{"formula": "PbSnO2", "sg": "P4mm", "case": "+1.2% biaxial strain in the (001) plane", "xc": "rev-vdW-DF2", "(001) out-of-plane strain [%]": -1.405}
{"formula": "BaPbNb2O6", "sg": "Fm-3m", "xc": "MACE-MPA-0 (machine-learned potential)", "mean atomic volume [A^3/atom]": 14.2}
{"formula": "TiCrCSi", "sg": "R3m", "case": "-3% uniaxial strain along [0001]", "xc": "DFT-PBEsol", "mean atomic volume [A^3/atom]": 11.5}
{"formula": "AgSrAs", "sg": "P4_2/mmc", "xc": "DFT-HSE06", "calculated smallest direct gap [eV]": 1.345}
{"formula": "Na2CdGeO4", "sg": "I-4m2", "case": "at 3 GPa", "xc": "GLLB-SC", "calculated smallest direct gap [eV]": 3.498}
{"formula": "Cd2SSe", "sg": "P3m1", "xc": "HSE06@PBE", "calculated Eg [eV]": 1.55}
{"formula": "B2 AgLa", "case": "+1% biaxial strain in the (001) plane", "xc": "DFT-PBE", "volumetric mass density [g/cm^3]": 7.272, "avg. NN distance rNN [Å]": 3.321, "shortest center-to-vertex distance in the La coordination polyhedron [Å]": 3.321, "longest La bond length in the first coordination shell [Å]": 3.321, "(001) out-of-plane strain [%]": -1.779}
{"formula": "Bi7Sb", "sg": "R3m", "case": "+2% uniaxial strain along [0001], other dimensions held", "xc": "DFT-PBE", "calculated Eg [eV]": 0.00}
{"formula": "ThTi2O6 (thorium titanate)", "sg": "C2/c", "xc": "DFT-PBEsol", "εs": 34.2}
{"formula": "In2PAs", "sg": "Ima2", "xc": "MACE-MPA-0 (machine-learned potential)", "B0 [GPa]": 61}
{"formula": "Al2AsSb", "sg": "R3m", "case": "+2% biaxial strain in the (11-20) plane", "xc": "PET-OMAD-S (machine-learned potential)", "remark": "without LO-TO splitting", "highest Γ-point phonon frequency [cm^-1]": 333}
{"formula": "In2GaAl2P5", "sg": "Cm", "xc": "mBJ", "calculated Eg [eV]": 2.38}
{"formula": "B2 TiZn", "sg": "Pm-3m", "case": "started as CsCl type", "xc": "MACE-MPA-0 (machine-learned potential)", "B0 [GPa]": 107}
{"formula": "Sn4Te3Se", "case": "atomically thin sheet", "xc": "DFT-PBE", "E_vac − E_CBM [eV]": 3.45}
{"formula": "GeSi5N8", "sg": "I-4", "case": "+1.6% biaxial strain in the (001) plane, other dimensions held", "xc": "GFN1-xTB (tight binding)", "electron effective mass m* [m₀]": 0.89}
{"formula": "Cd3Pb2SiCl18", "case": "sheet, on the lattice of Zn3Pb2SiCl18", "xc": "DFT-PBEsol", "IP [eV]": 7.56}
{"formula": "NiO", "sg": "R-3m", "xc": "rigid-ion Morse (force field)", "mean atomic volume [A^3/atom]": 9.2, "lab value": "NiO (Fm-3m): volume = 9.08 Å³/atom (diffraction)"}
{"formula": "Y4HfZrO10", "sg": "Amm2", "case": "+2.25% biaxial strain in the (100) plane", "xc": "DFT-PBE", "lattice parameter a [Å]": 10.76, "b-axis lattice constant [Å]": 4.209, "cell parameter along the c axis [Å]": 11.48, "volumetric mass density [g/cm^3]": 5.017, "avg. NN distance rNN [Å]": 2.149, "shortest center-to-vertex distance in the Y coordination polyhedron [Å]": 2.240}
{"formula": "CrCoSeTe", "sg": "P3m1", "xc": "PW91", "net magnetic moment μ [μB/atom]": 1.23}
{"formula": "fluorite-type Al2Cu", "sg": "Fm-3m", "xc": "BLYP", "density of electronic states g(E) within roughly 0.2 eV on either side of the Fermi level [states/eV per atom]": 0.301, "average band velocity magnitude at EF [10⁵ m/s]": 11.14}
{"formula": "Ni3Si (trinickel silicide)", "sg": "Pm-3m", "xc": "DFT-PBEsol", "average band velocity magnitude at EF [10⁵ m/s]": 1.664}
{"formula": "Cs2AgSbI6 (cesium silver antimony iodide)", "sg": "P4/mmm", "xc": "PBE+D3", "formation energy per atom [eV atom⁻¹]": -1.20}
{"formula": "TaVC2", "sg": "P4/mmm", "xc": "DFT-PBE", "mean atomic volume [A^3/atom]": 10.3}
{"formula": "CuSe (copper(II) selenide)", "case": "atomically thin sheet", "xc": "DFT-r2SCAN", "WF [eV]": 5.89}